compound	symmetry	case	lab value	theory	remark	result
CrMoB2	Amm2, no. 38	-	-	RPA@PBEsol	doubtful: it includes the strain energy of another functional's geometry	ΔH_f -0.5 eV atom⁻¹
Ta7Fe	I4/mmm	-	-	hybrid DFT (HSE06)	doubtful: it includes the strain energy of another functional's geometry	ΔH_f 0.1 eV atom⁻¹
As2SSe2	R-3m, no. 166	-	-	PET-OMat-S+D3(BJ) (machine-learned potential)	-	V/N 22 Å^3/atom
ScFeSb	P63mc	spins ferromagnetic	-	DFT-PBEsol	-	V/N 18 Å^3/atom
B4NAsSb2	Amm2, no. 38	-	-	hybrid DFT (HSE06)	doubtful: it includes the strain energy of another functional's geometry	ΔH_f 0.5 eV atom⁻¹
MnPd4Cu3Ni	Fmm2, no. 42	-	-	MACE-MPA-0 (machine-learned potential)	-	V/N 14 Å^3/atom
Pb4MgS2Se3	R-3m, no. 166	-	-	DFT (r2SCAN)	-	harmonic average of the effective mass of holes over crystal directions 0.169 m_e
WSBr4	P-1, no. 2	at 0.5 GPa	-	r2SCAN+D3(BJ)	-	calculated minimum direct energy gap 1.565 eV
Sc6TeO4	C2/m, no. 12	-	-	DFT (r2SCAN)	-	crystal density 4.757 g/cc; nearest-neighbor distance averaged over all atoms 2.279 Å; lattice parameter a 5.592 Å; b-axis lattice constant 10.68 Å; lattice parameter c 5.650 Å; lattice angle β of the conventional cell 107.4 °
CrAl	Fd-3m, no. 227	+1.5% biaxial strain in the (110) plane	-	HISS	-	calculated minimum direct energy gap 2.041 eV; largest on-site spin moment 3.370 μ_B
3C-SiC	-	-	smallest direct gap 6.0 eV (3C, 298 K)	r2SCAN-L	-	calculated minimum direct energy gap 4.836 eV
Pt5PdCo6	Immm, no. 71	-	-	PET-OMat-S (machine-learned potential)	-	V/N 13 Å^3/atom
Sc3BiS2	Immm	-	-	DFT (LDA)	doubtful: it includes the strain energy of another functional's geometry	ΔH_f -1.6 eV atom⁻¹
C4N5O3	P-1, no. 2	at 4.5 GPa	-	HSE06+D3(BJ)	-	V/N 10 Å^3/atom
PtPdCu3	Imm2	-	-	EAM (force field)	-	wavenumber of the lowest-lying optical phonon at the Brillouin zone centre (negative if imaginary) 61.37 cm⁻¹
C4HN5	P21/c	+1.5% uniaxial strain along [100], other dimensions held	-	r2SCAN+D3(BJ)	-	harmonic average of the effective mass of holes over crystal directions 6.081 m_e
Ga3Al2AsNP3	C2221, no. 20	+1.5% biaxial strain in the (001) plane	-	PET-MAD-S 1.6 (machine-learned potential)	-	strain-induced change in total energy 3.820 meV per atom; half-trace of the in-plane stress tensor (compression negative) 2.158 GPa
Na2CuSbS4	Pmm2	-	-	DFT (r2SCAN)	-	crystal density 2.989 g/cc; nearest-neighbor distance averaged over all atoms 2.467 Å
CdHg3Te4	R3m, no. 160	-	-	Stillinger-Weber (force field)	-	G_Hill 15.70 GPa; VRH Young's modulus 41.92 GPa; C11 65.41 GPa; C12 32.02 GPa; C13 29.73 GPa; C33 67.56 GPa
As2O3	R3m, no. 160	-1% uniaxial strain along [1-100]	unstrained As2O3 (P21/c): volume 16.34 Å³/atom (298 K, diffraction)	PET-OMat-S+D3(BJ) (machine-learned potential)	-	V/N 18 Å^3/atom
monoclinic FeNbO4	P2/c	+2% biaxial strain in the (001) plane, other dimensions held	-	DFT (r2SCAN)	-	largest on-site spin moment 4.132 μ_B; strain-induced change in total energy 10.78 meV per atom; half-trace of the in-plane stress tensor (compression negative) 8.088 GPa
Nb2Ti3V4	P-3m1, no. 164	-	-	hybrid DFT (HSE06)	without LO-TO splitting	highest-frequency Γ mode without LO–TO splitting 282 cm⁻¹
Ta2TiWCo8	P-4m2, no. 115	-	-	PBEsol+DMFT	-	calculated E_gap 0.0 eV
VCo4Ga3	Cmmm	Cmmm order with 42% unlike pairs	-	DFT (r2SCAN)	-	DOS within ~0.4 eV of E_F 0.439 states/eV per atom; spin polarization around the Fermi energy 32.41 %; largest on-site spin moment 0.840 μ_B; energy relative to the I4/mmm ordering 16.24 meV per atom